InGaTe2 (I222), -1% biaxial strain in the (010) plane by GGA-PBEsol (remark: doubtful: the gap is so narrow that the bands may be crossed or inverted) → computed lowest direct band-gap energy E_dir 0.042 eV
Cr6C5 (C2/m, no. 12) by GGA-PBEsol → ΔE_f -0.07 eV per atom
Ag2In2IClBr2 (P4mm, no. 99) by GGA-PBE → ΔE_f -0.53 eV per atom
MnCdSn2O6 (R3) by GGA-PBE (remark: doubtful) → mean density of states in a window of roughly ±0.2 eV centred on E_F 0.058 states/eV per atom, spin polarization near the Fermi level 81.87 %
wurtzite BeTe (P63mc, no. 186) by SCAN (remark: doubtful: it includes the strain energy of another functional's geometry) → ΔE_f -0.45 eV per atom
BaTiO3 (Amm2), +4.5% uniaxial strain along [100] by GW (G₀W₀@PBE) → computed energy gap 3.61 eV; vs observed: unstrained BaTiO3 (P4mm): band gap 3.25 eV
Cd2Zn2S3Se (P3m1, no. 156) by GGA-PBEsol → Debye characteristic temperature from elastic data 247.0 K
CoNiGeSi (P4mm, no. 99) by LDA (remark: doubtful) → mean density of states in a window of roughly ±0.2 eV centred on E_F 0.469 states/eV per atom
Te (Pm-3m, no. 221) by GGA-PBEsol → average volume per atom 31.2 Å³/atom; vs observed: Te (P3221): volume 33.77 Å³/atom (diffraction)
cotunnite (PbCl2) (Pnma), +2.25% biaxial strain in the (010) plane by GGA-PBEsol (remark: doubtful) → electron effective mass 0.60 m0
Ga2NP (P3m1, no. 156) by r2SCAN+D3(BJ) → ΔE_f -0.01 eV per atom
Cu3Au-type Mg3In by AM05 → lowest zone-center optical phonon frequency (negative if imaginary) 129.5 cm-1